With PBE, we obtain for Nb$_3$VC$_2$ [#156] (+3.6% [0001]/[11-20] shear strain) (remark: without LO-TO splitting) a maximum zone-center phonon frequency (no LO-TO splitting) of 637 cm^-1.
Calculations on ordered In$_{0.5}$Al$_{1.5}$O$_3$ [#146] with PBE (remark: without LO-TO splitting) yield a maximum zone-center phonon frequency (no LO-TO splitting) of 685 cm^-1.
Calculations on Zr2N2S [P63/mmc] (+3% uniaxial strain along [1-100], other dimensions held) with r2SCAN (remark: without LO-TO splitting) yield a maximum zone-center phonon frequency (no LO-TO splitting) of 649 cm^-1.
Measurements on WSi2 (I4/mmm) find a highest zone-centre phonon of 450 cm⁻¹ (film, Raman scattering). With PET-MAD-S 1.6 (machine-learned potential), we obtain for hexagonal WSi$_2$ (+2% biaxial strain parallel to (11-20)) (remark: without LO-TO splitting) a maximum zone-center phonon frequency (no LO-TO splitting) of 413 cm^-1.
Experimentally, InAs (zinc blende, F-43m) has a highest zone-centre phonon of 218.7 cm⁻¹ (300 K, micro-Raman backscattering). With BLYP, we obtain for InAs [P63/mmc] (remark: without LO-TO splitting) a maximum zone-center phonon frequency (no LO-TO splitting) of 118 cm^-1.
Calculations on BiCuSeO [#129] (-1% biaxial strain parallel to (110)) with PBEsol (remark: without LO-TO splitting) yield a maximum zone-center phonon frequency (no LO-TO splitting) of 431 cm^-1.
With PET-OMat-S (machine-learned potential), we obtain for GaAlPN [#25] (remark: without LO-TO splitting) a maximum zone-center phonon frequency (no LO-TO splitting) of 544 cm^-1.
Calculations on a 2D sheet of GeSe (under an in-plane biaxial strain of +1.5%) with PBEsol (remark: without LO-TO splitting) yield a maximum zone-center phonon frequency (no LO-TO splitting) of 242 cm^-1.
Calculations on a sheet of NbMoTe4 with SevenNet-0 (machine-learned potential) (remark: without LO-TO splitting) yield a maximum zone-center phonon frequency (no LO-TO splitting) of 206 cm^-1.
Calculations on Ga5As4Sb [Cm] with GFN1-xTB (tight binding) (remark: without LO-TO splitting) yield a maximum zone-center phonon frequency (no LO-TO splitting) of 226 cm^-1.
With PBE, we obtain for YScGaN$_3$ [#44] (remark: without LO-TO splitting) a maximum zone-center phonon frequency (no LO-TO splitting) of 562 cm^-1.
With PET-OMAD-S (machine-learned potential), we obtain for In$_4$GaBP$_6$ [#8] (remark: without LO-TO splitting) a maximum zone-center phonon frequency (no LO-TO splitting) of 600 cm^-1.
Calculations on ScZnAlO4 [R3m] with MACE-MPA-0 (machine-learned potential) (remark: without LO-TO splitting) yield a maximum zone-center phonon frequency (no LO-TO splitting) of 665 cm^-1.
Calculations on BaGa$_2$H$_2$ [#164] (uniaxial [0001] strain of -1.5%) with r2SCAN (remark: without LO-TO splitting) yield a maximum zone-center phonon frequency (no LO-TO splitting) of 1484 cm^-1.
With SevenNet-0 (machine-learned potential), we obtain for CoPdNi2Ge4 [Pm] (remark: without LO-TO splitting) a maximum zone-center phonon frequency (no LO-TO splitting) of 258 cm^-1.
Calculations on ordered Sn$_{0.5}$Ge$_{0.25}$Si$_{0.25}$ [#115] with GFN1-xTB (tight binding) (remark: without LO-TO splitting) yield a maximum zone-center phonon frequency (no LO-TO splitting) of 339 cm^-1.